Simulation summary

Calculations on NaLiIn2Te4 (I-4) with HSE06 hybrid DFT yield a lowest zone-center optical phonon frequency (negative if imaginary) of 39.18 cm-1. Calculations on LaScGa2 (P4/mmm) (-1% uniaxial strain along [001]) with HSE06 hybrid DFT yield a lowest zone-center optical phonon frequency (negative if imaginary) of 86.54 cm-1. With DFT (PBEsol), we obtain for Mg$_{2}$NaAlTe$_{4}$ (I$\bar{4}$2m) a lowest zone-center optical phonon frequency (negative if imaginary) of 39.04 cm-1, an average ε$_{∞}$ of 5.681, an isotropically averaged refractive index n(λ → ∞) of 2.383 and a refractive index difference n$_{e}$ − n$_{o}$ of 0.022. Calculations on HgSe (P3$_{2}$21) with DFT (PBEsol) yield a lowest zone-center optical phonon frequency (negative if imaginary) of 26.44 cm-1. With HSE06 hybrid DFT, we obtain for ScHgGaAl (Pmmm) a lowest zone-center optical phonon frequency (negative if imaginary) of 80.54 cm-1. With r2SCAN meta-GGA, we obtain for Pt$_{2}$Ni$_{2}$CuRu$_{3}$ (Fmmm) (biaxial ε$_{∥}$ = +2%, (001) plane) a lowest zone-center optical phonon frequency (negative if imaginary) of 56.62 cm-1. With r2SCAN meta-GGA, we obtain for CrAs2 (P-6m2) a lowest zone-center optical phonon frequency (negative if imaginary) of 171.4 cm-1. With HISS, we obtain for CuAl2-type In$_{2}$Cu (I4/mcm) a lowest zone-center optical phonon frequency (negative if imaginary) of 69.75 cm-1. With DFT (PBEsol), we obtain for SrPtCuZn (R3m) a lowest zone-center optical phonon frequency (negative if imaginary) of 69.86 cm-1, a phonon-limited in-plane resistivity ρ$_{ab}$ at 300 K of 9.768 micro-ohm cm, a c-axis ρ$_{e}$-ph at 300 K of 46.90 micro-ohm cm, a λ of 0.278 and an electron mean free path λ (300 K) of 12.49 nm. With r2SCAN meta-GGA, we obtain for CuPS$_{3}$ (P4$_{2}$/mnm) (uniaxial strain ∥ [001]: +1.2%) a lowest zone-center optical phonon frequency (negative if imaginary) of 42.69 cm-1, an average ε$_{∞}$ of 6.545 and an isotropically averaged refractive index n(λ → ∞) of 2.558. Calculations on LiK$_{2}$BiCl$_{6}$ (R3) with HSE06 hybrid DFT yield a lowest zone-center optical phonon frequency (negative if imaginary) of 33.28 cm-1. With DFT (PBEsol), we obtain for Sc3NbO (Pm-3m) a lowest zone-center optical phonon frequency (negative if imaginary) of 130.1 cm-1, a λ of 0.755 and an electron mean free path λ (300 K) of 2.252 nm. With rigid-ion Morse (force field), we obtain for cubic CaSiO$_{3}$ perovskite (+2% strain along the [001] axis, no transverse cell relaxation) a lowest zone-center optical phonon frequency (negative if imaginary) of 206.5 cm-1. Calculations on MgZn$_{3}$STe$_{3}$ (Amm2) with optPBE-vdW yield a lowest zone-center optical phonon frequency (negative if imaginary) of 37.51 cm-1. Calculations on Hf$_{2}$PtS$_{6}$ (P$\bar{3}$m1) (uniaxial strain ∥ [11$\bar{2}$0]: -2%) with HSE06+D3 yield a lowest zone-center optical phonon frequency (negative if imaginary) of 16.26 cm-1. Calculations on Hg$_{3}$SeTe$_{2}$ (I$\bar{4}$m2) (uniaxial strain ∥ [100]: -2.25%) with r2SCAN meta-GGA yield a lowest zone-center optical phonon frequency (negative if imaginary) of 13.23 cm-1. Calculations on HfS$_{3}$ (P2$_{1}$/m) (applied [100]–[010] shear of +3.6%) with r2SCAN+D3(BJ) yield a lowest zone-center optical phonon frequency (negative if imaginary) of 72.44 cm-1. Calculations on cubic BAs (F-43m) (-2% uniaxial strain along [001]) with r2SCAN meta-GGA yield a lowest zone-center optical phonon frequency (negative if imaginary) of 706.9 cm-1, an isotropic average of the lattice thermal conductivity tensor at 300 K of 1410 W/mK, a phonon thermal conductivity perpendicular to the c-axis at 300 K of 1428 W/mK, a κ$_{L}$ along the c axis at 300 K of 1375 W/mK and an isotopically pure lattice thermal conductivity κ$_{pure}$ at 300 K, averaged over x, y and z of 1654 W/mK. Measurements on unstrained BAs (F-43m) find a thermal conductivity of 2400 W/(m K) (295 K, nanosecond TDTR with no transducer). Measurements on unstrained BAs (zincblende, F-43m) find a thermal conductivity of 1300 W/(m K) (single crystal, 298 K, nearly defect-free) and a thermal conductivity of 1180 W/(m K) (single crystal, 298 K, isotopically pure 11B, highest of many spots, time-domain thermoreflectance). Calculations on RbKAg$_{2}$Se$_{2}$ (P$\bar{3}$m1) with optPBE-vdW yield a lowest zone-center optical phonon frequency (negative if imaginary) of 43.57 cm-1. With PET-MAD-S 1.6 (machine-learned potential), we obtain for V$_{2}$MoSi (Ama2) a lowest zone-center optical phonon frequency (negative if imaginary) of 188.7 cm-1. With r2SCAN meta-GGA, we obtain for BaSrCdAs$_{2}$ (Cmc2$_{1}$) a lowest zone-center optical phonon frequency (negative if imaginary) of 61.57 cm-1, an isotropic average of the lattice thermal conductivity tensor at 300 K of 1.855 W/mK and an isotopically pure lattice thermal conductivity κ$_{pure}$ at 300 K, averaged over x, y and z of 1.861 W/mK. Calculations on BaMg$_{2}$Cu$_{2}$ (I4/mmm) with DFT (PBEsol) yield a lowest zone-center optical phonon frequency (negative if imaginary) of 95.49 cm-1. With DFT (PBEsol), we obtain for MgAg3B (P63/mmc) a lowest zone-center optical phonon frequency (negative if imaginary) of -236.4 cm-1. With PET-MAD-S 1.6+D3(BJ) (machine-learned potential), we obtain for TaRuP (F$\bar{4}$3m) a lowest zone-center optical phonon frequency (negative if imaginary) of 234.5 cm-1. Calculations on Zr3SnO (Pm-3m) with PBEsol+U yield a lowest zone-center optical phonon frequency (negative if imaginary) of 122.6 cm-1. With DFT (PBEsol), we obtain for Hf$_{2}$CdC (R3m) a lowest zone-center optical phonon frequency (negative if imaginary) of 67.83 cm-1. With DFT (PBEsol), we obtain for K$_{2}$RbBiF$_{6}$ (R3) (biaxial ε$_{∥}$ = +3%, (11$\bar{2}$0) plane) a lowest zone-center optical phonon frequency (negative if imaginary) of 71.24 cm-1, an average ε$_{∞}$ of 2.166 and an isotropically averaged refractive index n(λ → ∞) of 1.472. Calculations on stannite Ag$_{2}$CdSnSe$_{4}$ (biaxial ε$_{∥}$ = +1.5%, (110) plane) with r2SCAN meta-GGA yield a lowest zone-center optical phonon frequency (negative if imaginary) of 29.36 cm-1. With HSE06 hybrid DFT, we obtain for Ag$_{2}$TeI$_{4}$ (I4/m) (+1.6% biaxial strain parallel to (100), zero out-of-plane strain) a lowest zone-center optical phonon frequency (negative if imaginary) of 29.89 cm-1. With r2SCAN meta-GGA, we obtain for InGaTe (P3m1) (uniaxial strain ∥ [0001]: -2%) a lowest zone-center optical phonon frequency (negative if imaginary) of 64.74 cm-1. Calculations on Ru$_{5}$Ge (P2/m) (uniaxial strain ∥ [010]: +1%) with r2SCAN meta-GGA yield a lowest zone-center optical phonon frequency (negative if imaginary) of 49.05 cm-1. Calculations on Sn$_{3}$S$_{5}$Te (P3m1) (using the Zr$_{3}$S$_{5}$Te cell parameters) with r2SCAN+rVV10 yield a lowest zone-center optical phonon frequency (negative if imaginary) of 20.27 cm-1.